r2SCAN+rVV10 predicts that the point defect Au_Pd in Fe2PtPd in Cmmm (25% Au) has a DOS within ~0.4 eV of EF of 0.563 states/eV per atom, a spin polarization around the Fermi energy of -54.50 %, a total spin magnetic moment of the cell of 27.52 μB and a largest atomic spin magnetic moment of 3.171 μB.
rev-vdW-DF2 gives the neutral point defect V_Si (site 2 of 5) in CSi5 in P3m1 (24-atom cell, Si-rich) a formation energy of 2.38 eV.
HSE03 gives In4AlP3As2 in R3m a computed band-gap energy of 1.05 eV.
DFT-r2SCAN gives the (11-20) surface of AlCu in P-6m2 (6.9 Å film) a DOS within ~0.2 eV of EF of 0.323 states/eV per atom.
DFT-PBE predicts that the point defect Zr_Lu in LuYAl2O6 in Imm2 (1 in 4) (remark: doubtful) has a largest atomic spin magnetic moment of 0.350 μB.
HSE06@PBE predicts that the (11-20) surface of MgZnO2 in P3m1 (9.9 Å film) has a computed band-gap energy of 3.75 eV. As measured, Mg0.5Zn0.5O (alloy) has a band gap of 4.5 eV (film, metastable solid solution).
DFT-PBEsol gives the (010) surface of MoAg in P2_1/m (12.3 Å film) a DOS within ~0.2 eV of EF of 0.724 states/eV per atom.
MACE-MPA-0+D3(BJ) (machine-learned potential) predicts that 3R-WS2 in R3m has a mean atomic volume of 17.7 A^3/atom. Measurements on it find a volume of 17.74 Å³/atom (diffraction).
HSE06@PBE predicts that the (001) surface of SC16 AlAs (7.0 Å film) has an EA of 3.62 eV. As measured, AlAs (F-43m) has an electron affinity of 3.5 eV (approximate value).
vdW-DF-cx predicts that TiNb2AlC2 in P3m1 has a DOS within ~0.4 eV of EF of 0.339 states/eV per atom.
HSEsol gives YSc2AlN4 in Pmm2 (remark: doubtful: it includes the strain energy of another functional's geometry) an energy relative to the composition-weighted average of YSc3N4 and YAl3N4 in their Pmmm forms of 72.87 meV/atom.
LAK predicts that a (100)-oriented slab of Al2O3 (about 12 Å thick, with In for the outermost Al) has a computed band-gap energy of 3.90 eV.